First-principles data

With DFT-r2SCAN, we obtain for Zr₅TiN₂ (P6̄m2, hexagonal) a cell volume per atom of 17.5 Å³/atom.
Calculations on CoPd₇Ga₄ (Pm, monoclinic) with DFT-r2SCAN yield a cell volume per atom of 14.3 Å³/atom.
With r2SCAN+U, we obtain for Sc₂SnO₅ (Pnma, orthorhombic) (treated as non-magnetic) a cell volume per atom of 13.1 Å³/atom.
Calculations on Sc₄Ge₄NO₂F₂₇ (Pm, monoclinic) with r2SCAN+rVV10 yield a cell volume per atom of 15.1 Å³/atom.
With DFT-r2SCAN, we obtain for CrSnS₂ (P2/c, monoclinic) a cell volume per atom of 20.8 Å³/atom.
Calculations on Nb₂V₃Ge (R3̄m, rhombohedral) with DFT-r2SCAN yield a cell volume per atom of 15.0 Å³/atom.
With DFT-r2SCAN, we obtain for Co₃SnSi (Pmc2₁, orthorhombic) a cell volume per atom of 13.1 Å³/atom.
Calculations on stibnite Sb2S3 (Pnma) with r2SCAN+rVV10 yield a cell volume per atom of 24.7 Å³/atom. Experimentally, it has a volume of 24.25 Å³/atom (diffraction).
Calculations on RuNF₂ (P2₁/c, monoclinic) with r2SCAN+rVV10 yield a cell volume per atom of 11.7 Å³/atom.
With DFT-r2SCAN, we obtain for SrGa₂GeN₄ (Cc, monoclinic) a cell volume per atom of 13.0 Å³/atom.
With r2SCAN+rVV10, we obtain for MgScSbO₅ (Cmc2₁, orthorhombic) a cell volume per atom of 12.6 Å³/atom.
With r2SCAN+U, we obtain for InCr₂Mo₅O₁₂ (R3, rhombohedral) a cell volume per atom of 11.5 Å³/atom.
Calculations on CdZn₄Te₅ (I4̄, tetragonal) with DFT-r2SCAN yield a cell volume per atom of 29.8 Å³/atom.
With DFT-r2SCAN, we obtain for Ta₄MnC₃ (P6₃/mmc, hexagonal) (treated as non-magnetic) a cell volume per atom of 12.2 Å³/atom.
Calculations on Ba2SrCa2(BO3)3Cl (C2) (no spin) with DFT-r2SCAN yield a cell volume per atom of 14.9 Å³/atom.
Calculations on BiRu2O7 (I212121) with DFT-r2SCAN yield a cell volume per atom of 13.2 Å³/atom.
Calculations on bismuth niobate (P2₁, monoclinic) with SCAN yield a cell volume per atom of 18.7 Å³/atom. When BiNbO4 (P-1) is measured, the volume is 13.55 Å³/atom (diffraction).
With DFT-r2SCAN, we obtain for Sc₂TiO₅ (C2/m, monoclinic) a cell volume per atom of 12.1 Å³/atom.
With DFT-r2SCAN, we obtain for Nb₂PdSn₂ (Imma, orthorhombic) a cell volume per atom of 19.6 Å³/atom.
Calculations on YIn₄N₅ (P6₃mc, hexagonal) with DFT-r2SCAN yield a cell volume per atom of 15.6 Å³/atom.
Calculations on MgBe₄O₅ (R3m, rhombohedral) with DFT-r2SCAN yield a cell volume per atom of 7.6 Å³/atom.
With r2SCAN+rVV10, we obtain for ZnNbF₆ (Pnma, orthorhombic) a cell volume per atom of 11.4 Å³/atom.
With r2SCAN+rVV10, we obtain for Cr₂WSe₅ (P312, trigonal) a cell volume per atom of 21.1 Å³/atom.
With DFT-r2SCAN, we obtain for Hf₅C₄O (C2/m, monoclinic) a cell volume per atom of 12.4 Å³/atom.